First-principles data

Li5Al6H4 (space group P-3m1), wavelength: 633, thickness: 10 by r²SCAN+rVV10 -> lowest of the three principal plasma energies 0.56 eV, reflectance (633 nm) 86 %, plasmonic figure of merit −ε′/ε″ at 633 nm 0.43, CIE 1976 lightness (L*) 95, a* -1, b* 1
TlNbOBr4 (space group C2, #5) by vdW-DF-cx -> net magnetization 0.00 Bohr magnetons per atom
ordered In0.5Al0.5Sb (space group P3m1, #156) by HSE06 -> calculated direct gap Eg^dir 1.14 eV
GeBrF (space group Aem2, #39) by r²SCAN+D4 -> calculated energy gap 3.35 eV
K2Ti4O9 (potassium tetratitanate) (space group C2/m, #12) by HSE06 -> calculated direct gap Eg^dir 4.89 eV [observed: band gap = 3.54 eV (optical absorption edge)]
Ca2C3 (space group C2/m, #12) by r²SCAN with independent particles and HSE06's gap, where absorption reaches 1 per μm (remark: by direct transitions alone, 0.23 eV above the indirect gap) -> threshold energy hν for an absorption coefficient of 1 per micron 2.00 eV
marcasite-type RuP2 (space group Pnnm) by r2SCAN -> r2SCAN (∂p/∂T)_V at 300 K 2.97 MPa/K
CoNi2ZnN (space group P4/mmm, #123) by r2SCAN -> largest atomic magnetic moment 1.37 μB, μ_0M_s 0.40 T, Fermi-level spin polarization magnitude 6 %, ferromagnetic stabilization energy relative to the lowest competing magnetic order 59 meV per magnetic atom
NaSr2MnH6 (space group Fm-3m, #225) by HSE06 -> calculated direct gap Eg^dir 3.11 eV
Hf3P (space group I-4) by r2SCAN -> net magnetization 0.00 Bohr magnetons per atom
K2ZrTe3 (space group Cmc21) by a switching path (energies and Berry phases in r²SCAN+rVV10) -> intrinsic coercive field 4.5 MV/cm
Cu4MgS3 (space group P-43m, #215) by HSE06 -> largest atomic magnetic moment 0.07 μB, μ_0M_s 0.05 T
Ca2PtGe3 (space group P6/mmm, #191) by r2SCAN -> lowest of the three principal plasma energies 2.99 eV, fraction of incident solar radiation absorbed by a flat surface 52 %, plasmonic figure of merit −ε′/ε″ at 250 nm 0.12, reflectance (250 nm) 38 %, luminous transmittance in daylight (10 nm film) 25 %, reflectance difference between polarizations at 250 nm 17 points
TaSbO4 (space group Cc, #9) by r2SCAN -> volume 13.7 Å³/atom [observed: TaSbO4 (Pnna): volume = 13.37 Å³/atom (diffraction)]
MoO2F2·H2O (space group P21/m) by r2SCAN -> volume 13.4 Å³/atom
beta-cadmium diphosphide by r2SCAN -> formation energy -0.20 eV atom⁻¹
ordered Na0.5Li0.5MgH3 (space group R3, #146) by PBEsol -> formation energy -0.25 eV atom⁻¹
B2 OsAl by PBEsol -> superconducting coherence length in the clean limit 1448 nm, λ⟨ω²⟩ 157 meV², London magnetic penetration depth of the defect-free crystal 28 nm, logarithmic average phonon frequency ω_log 14.5 meV
Zn3PoBr4 (space group P1, #1) by r²SCAN+rVV10 -> net magnetization 0.00 Bohr magnetons per atom
alpha-zirconium nitride iodide by r²SCAN+rVV10 -> volume 24.3 Å³/atom
LaDy3Ge3S12 (space group R3c, #161), temperature: 300 by Boltzmann equation in PET-OMat, on a structure that the potential relaxed and DFT didn't -> ratio of coherences' conductivity κC to total lattice thermal conductivity at 300 K (Boltzmann equation, machine-learned force field) 50 %, four-phonon scattering fraction for heat-carrying phonons at 300 K (BTE, MLIP) 10 %, Λ at κ_cum/κL = 0.5 (MLP-based phonon BTE, 300 K) 3.2 nm
Li2ZrTeO6 (space group R3, #146) by derived from a switching path (energies and Berry phases in r²SCAN) -> Esw,ideal/(P/ε_0) 2.34 %, polar well depth/barrier height ratio 48 %
SnB2O3F2 (space group P3, #143), element: Sn by a learned potential, harmonic, on a structure that the potential relaxed and DFT didn't -> lowest Γ-point optical phonon frequency from a machine-learned potential (negative if imaginary) 91 cm-1, highest zone-centre mode wavenumber from an ML force field neglecting LO/TO splitting 1074 cm-1, lowest phonon frequency at cell-doubling wavevectors from a machine-learning potential (negative if imaginary) 48 cm-1, imaginary soft-mode frequency from an ML potential (most negative value, 0 if none) 0 cm-1, MLIP maximum phonon frequency 1236 cm-1, first moment of the normalised phonon DOS from a machine-learned potential 520 cm-1
LiGeAsTe (space group Pca21, #29) by r2SCAN -> net magnetization 0.00 Bohr magnetons per atom